First-principles data

AgTlSe2 in R-3m, +1.2% biaxial strain in the (11-20) plane by HSE06 hybrid DFT → volume 23 Å³/atom; vs observed: unstrained AgTlSe2 (P-31m): volume 28.01 Å³/atom (diffraction)